First-principles data

| Crystal | Space group | Method | Average volume per atom [Å³/atom] | experiment |
|---|---|---|---|---|
| Th3Bi4 | I-43d | DFT (r2SCAN) | 32.2 | - |
| Sr3GaN3 | P6_3/m, No. 176 | r²SCAN+rVV10 | 18.9 | volume 19.25 Å³/atom (235 K, diffraction) |
| ZnBeP2Se6 | R3, No. 146 | r²SCAN+rVV10 | 21.8 | - |
| Hg2CdBrF5 | P3m1, No. 156 | r²SCAN+D4 | 15.8 | - |
| SrCd | Pm-3m, No. 221 | DFT (r2SCAN) | 32.9 | volume 32.07 Å³/atom (diffraction) |
| K2PbSnSb2 | P3m1, No. 156 | r²SCAN+rVV10 | 36.6 | - |
| Mg6Hg4Cd | Ibam | DFT (r2SCAN) | 21.5 | - |
| BaLa2PtO5 | P4/mbm | DFT (r2SCAN) | 15.8 | volume 15.73 Å³/atom (diffraction) |
| KTi3Bi5 | P6/mmm | DFT (r2SCAN) | 30.1 | - |
| LuCu2Se2I | R-3m, No. 166 | hybrid DFT (HSE06) | 25.7 | - |
| Ca2ThSn2As4 | P-3m1 | r²SCAN+rVV10 | 26.5 | - |
| YSb2O4I | P4/mmm, No. 123 | r²SCAN+rVV10 | 17.1 | - |
| CuBe2InTe4 | I-4, No. 82 | DFT (r2SCAN) | 26.2 | - |
| ScMgPt2 | P4/mmm, No. 123 | DFT (r2SCAN) | 16.6 | - |
| Lu2ReO4F5 | C2/c, No. 15 | DFT (r2SCAN) | 16.3 | - |
| HfNI | R-3m | HSE06+D3 | 19.7 | - |
| LiFe2P2 | I4/mmm, No. 139 | DFT (PBEsol) | 12.3 | - |
| AlPS4 | P222, No. 16 | rev-vdW-DF2 | 25.0 | volume 23.99 Å³/atom (diffraction) |
| Co2TeO6 | P-31m, No. 162 | DFT (r2SCAN) | 9.3 | - |
| K2PdCl4 | P4/mmm, No. 123 | r²SCAN+rVV10 | 28.1 | volume 28.77 Å³/atom (diffraction) |
| Ho3Mg2N4 | R-3m, No. 166 | DFT (r2SCAN) | 13.4 | - |
| Y2BiPo | R-3m, No. 166 | r²SCAN+rVV10 | 31.3 | - |
| Ba2AuPF2 | P6_3/mmc, No. 194 | DFT (r2SCAN) | 22.9 | - |
| Mg6SbP2 | Immm, No. 71 | DFT (r2SCAN) | 22.8 | - |
| KRuAs | P4/nmm, No. 129 | r²SCAN+rVV10 | 28.1 | - |
| Au3TlSi | Pm-3m, No. 221 | DFT (r2SCAN) | 22.8 | - |
| C40 NbSi2 | P6222 | r²SCAN+rVV10 | 14.5 | volume 14.60 Å³/atom (diffraction) |
| Tl3SCl | C2/m, No. 12 | vdW-DF3-opt2 | 30.4 | - |
| RbBO2 | Fd-3m, No. 227 | DFT (r2SCAN) | 10.7 | RbBO2 (R-3c): volume 16.12 Å³/atom (293 K, diffraction) |
| α-Na2S2 | - | DFT (r2SCAN) | 22.3 | Na2S2 (R-3m): volume 26.23 Å³/atom (diffraction) |
| La3BiO4Br4 | Pmm2, No. 25 | r²SCAN+rVV10 | 21.2 | - |
| Y2Zr3O9 | P1, No. 1 | DFT (r2SCAN) | 12.5 | - |